{"compound": "BaMgTl3", "space_group": "I-4m2", "method": "DFT (PBEsol)", "formation energy [eV/atom]": -0.28}
{"compound": "K2Li2Th3P4", "space_group": "P3m1, #156", "method": "DFT (r2SCAN)", "formation energy [eV/atom]": -1.15}
{"compound": "PtPo", "space_group": "P6_3/mmc, #194", "method": "r2SCAN+rVV10", "formation energy [eV/atom]": -0.13}
{"compound": "LiCdSb2", "space_group": "P4/mmm", "method": "DFT (r2SCAN)", "formation energy [eV/atom]": -0.07}
{"compound": "CrB-type CaSi", "method": "DFT (r2SCAN)", "formation energy [eV/atom]": -0.61, "expt.": "formation enthalpy = -99.21 kJ/mol (powder, 298 K, Knudsen effusion mass spectrometry and microbalance)"}
{"compound": "CsGeIBr2", "space_group": "Amm2, #38", "method": "r2SCAN+rVV10", "formation energy [eV/atom]": -1.13}
{"compound": "Mg2P2Se6", "space_group": "P2_1/c, #14", "method": "r2SCAN+rVV10", "formation energy [eV/atom]": -0.63}
{"compound": "SrMgCd3", "space_group": "I-4m2", "method": "DFT (r2SCAN)", "formation energy [eV/atom]": -0.26}
{"compound": "AgInSe2", "space_group": "R-3m, #166", "method": "r2SCAN+rVV10", "formation energy [eV/atom]": -0.48, "expt.": "AgInSe2 (I-42d): formation enthalpy = -241.8 kJ/mol"}
{"compound": "AsCl5", "space_group": "Pmmn, #59", "method": "r2SCANh", "formation energy [eV/atom]": -0.58}
{"compound": "Li2VP2", "space_group": "P-3m1, #164", "method": "DFT (r2SCAN)", "formation energy [eV/atom]": -0.62}
{"compound": "NaLiTa2O4", "space_group": "R3m, #160", "method": "DFT (r2SCAN)", "formation energy [eV/atom]": -2.48}
{"compound": "CdClF", "space_group": "P4/nmm, #129", "method": "rev-vdW-DF2", "formation energy [eV/atom]": -1.68}
{"compound": "LiTi3In2", "space_group": "P4/mmm, #123", "method": "DFT (r2SCAN)", "formation energy [eV/atom]": -0.17}
{"compound": "CuHgSBr", "space_group": "Pmn21", "method": "r2SCAN+D4", "formation energy [eV/atom]": -0.33}
{"compound": "Mg2NiH4", "space_group": "I-42m", "method": "r2SCAN+rVV10", "formation energy [eV/atom]": -0.26}
{"compound": "ordered InTe0.25Se0.75", "space_group": "P3m1, #156", "method": "r2SCAN+rVV10", "formation energy [eV/atom]": -0.58}
{"compound": "K3NaBaSb2", "space_group": "R3m, #160", "method": "r2SCAN+rVV10", "formation energy [eV/atom]": -0.72}
{"compound": "Ca2NiCd", "space_group": "Cmcm, #63", "method": "DFT (r2SCAN)", "formation energy [eV/atom]": -0.08}
{"compound": "Ta3Co2Ru4B6", "space_group": "P1, #1", "method": "DFT (r2SCAN)", "formation energy [eV/atom]": -0.52}
{"compound": "ordered In0.5Ga0.5S", "space_group": "Cm, #8", "method": "r2SCAN+rVV10", "formation energy [eV/atom]": -0.68}
{"compound": "Zr3Se4", "space_group": "Cmmm, #65", "method": "DFT (r2SCAN)", "formation energy [eV/atom]": -1.49}
{"compound": "ordered Ba0.5Sr0.5Hg2", "space_group": "Immm, #71", "method": "DFT (r2SCAN)", "formation energy [eV/atom]": -0.57}
{"compound": "Rb2P3", "space_group": "Fmmm", "method": "DFT (r2SCAN)", "formation energy [eV/atom]": -0.57}
{"compound": "Ge3Si2H2I2", "space_group": "P-3m1", "method": "r2SCAN+D4", "formation energy [eV/atom]": -0.05}
{"compound": "InSeCl", "space_group": "R3m, #160", "method": "HSE06+D3", "formation energy [eV/atom]": -0.91}
{"compound": "Sr4Cu3Hg", "space_group": "P-6m2, #187", "method": "DFT (r2SCAN)", "formation energy [eV/atom]": -0.15}
{"compound": "CaPt2Si", "space_group": "I4/mcm", "method": "DFT (r2SCAN)", "formation energy [eV/atom]": -0.74}
{"compound": "BaTa2S4", "space_group": "Pmc2_1, #26", "method": "DFT (r2SCAN)", "formation energy [eV/atom]": -1.59}
{"compound": "SrSbSeF", "space_group": "C2/m, #12", "method": "r2SCAN+rVV10", "formation energy [eV/atom]": -2.25}
{"compound": "MgBe2P2", "space_group": "P-3m1, #164", "method": "r2SCAN+rVV10", "formation energy [eV/atom]": -0.58}
{"compound": "Ba3N", "space_group": "P6_3/mcm, #193", "method": "DFT-LDA", "formation energy [eV/atom]": -0.51}